First-principles data

Sn3Se2Te in P-3m1, -1.5% equibiaxial strain in (0001) by PBEsol -> strain normal to the (0001) plane 1.662 %
In3GaAl2Sb6 in P3m1, -0.5% equibiaxial strain in (11-20) by PBEsol -> strain normal to the (11-20) plane 0.419 %
Ba2SnTiO6 in Fm-3m by r²SCAN -> volume 13.4 Å³ per atom
ScBN2 in P3m1, at 4 GPa by GW (G₀W₀@PBE) -> theoretical smallest direct gap 2.821 eV
Sc2GaAlO6 in R3 by HSE06 -> theoretical smallest direct gap 6.331 eV
gallium(II) selenide, two-dimensional (2D) nanosheet by AM05 -> electron affinity 3.73 eV
CaPbSe2 in P4/mmm by PBE (remark: doubtful) -> mean electronic relative permittivity 12.51, long-wavelength refractive index (mean over directions) 3.536
CsVI3 in P63/mmc, spins alternating (10-10) planes by r²SCAN -> density 4.619 g/cm³, mean distance to the nearest neighbour 3.115 Å
RbNiInF6 in Imma by PBE+U -> energy of formation -2.75 eV per atom
α-quartz SiO2 in P3121, +2.4% biaxial strain in the (0001) plane by Tersoff (force field) -> energy relative to the unstrained cell 5.056 meV/atom, mean in-plane stress, positive in tension 2.488 GPa
Pb3SSeTe in Imm2 by r²SCAN -> theoretical band gap 0.74 eV
LaZrNO2 in Pmma by PBE (remark: doubtful: it includes the strain energy of another functional's geometry) -> energy of formation -2.83 eV per atom
bismuthyl iodide in Pnma by r²SCAN+D3(BJ) -> density 7.609 g/cm³, mean distance to the nearest neighbour 2.508 Å, lattice constant a 7.585 Å, lattice constant b 4.031 Å, lattice constant c 10.04 Å, mean distance from the O site to its 3 nearest neighbours 2.231 Å [experiment: BiOI (P4/nmm): density 7.922 g/cm³]
LiAsBr4 in R-3m by PBE+D3(BJ) -> theoretical band gap 0.00 eV
B2 NiAl in Pm-3m by PBE -> bulk modulus 159 GPa [experiment: bulk modulus 158 GPa]
InGaAl2S6 in R3 by PBE -> hole mass (harmonic mean over directions) 0.677 m_e
RbLiO8Br2 in R3m by LDA -> mean electron mass 0.73 electron masses
HfTiSiGe in Pmm2 by PBEsol -> energy of formation -0.54 eV per atom
LiRhO2 in R-3m, at the lattice parameters of LiCoO2 by PBEsol -> elastic constant C33 309.0 GPa, elastic constant C44 110.4 GPa, Poisson's ratio (Hill average) 0.352, longitudinal speed of sound in a polycrystal 7.122 km/s, transverse speed of sound in a polycrystal 3.399 km/s, elastic Debye temperature 571.5 K
CaCoO2 in P4/mmm, -0.8% uniaxial strain along [100] by PBE -> net moment 0.50 μB per atom
LN in Pm-3m by PBE (remark: doubtful) -> hole mass (harmonic mean over directions) 1.669 m_e
dhcp aluminum in P63/mmc, under +2.25% shear between [1-100] and [11-20] by LDA -> density of states within about 0.2 eV of the Fermi level 0.400 states/eV per atom, mean Fermi velocity 12.99 10⁵ m/s, energy relative to the unstrained cell 0.629 meV/atom, shear stress 0.731 GPa
potassium hydride in Fm-3m by MACE-MPA-0 (machine-learned potential) (remark: without LO-TO splitting) -> top optical phonon 483 cm⁻¹
LaTiFe4Si4 in C2/m by BLYP (remark: doubtful) -> net moment 0.00 μB per atom
wurtzite AlN in P63mc, +1.6% uniaxial strain along [0001] by revPBE -> mean electron mass 0.29 electron masses
tetragonal cuprous mercuric iodide, -1.2% [110] uniaxial strain by HSE06 -> theoretical smallest direct gap 1.647 eV [experiment: Cu2HgI4 (I-42m): band gap 1.96 eV (film, optical measurement)]
Ga4TeSeS2 in P3m1 by PBE+D3(BJ) -> energy of formation -0.54 eV per atom
hcp cobalt, +2.4% equibiaxial strain in (0001) by PBEsol -> lowest optical phonon at the zone centre (negative if imaginary) 157.7 cm⁻¹
willemite-II Si3N4 in I-43d, +0.75% uniaxial strain along [111] by GFN1-xTB (tight binding) -> mean electron mass 0.77 electron masses [experiment: Si3N4 (amorphous): electron mass 0.5 m_e (film, approximate value)]
GeZr2O6 in Immm by PBE -> density 6.088 g/cm³, mean distance to the nearest neighbour 2.140 Å, lattice constant a 3.554 Å, lattice constant b 5.043 Å, lattice constant c 10.69 Å, mean distance from the Ge site to its 8 nearest neighbours 2.130 Å
NiHgPb4 in I422 by revTPSS -> density of states within about 0.2 eV of the Fermi level 0.479 states/eV per atom
Ba2CuO2Cl in R-3m by PBEsol -> theoretical band gap 2.29 eV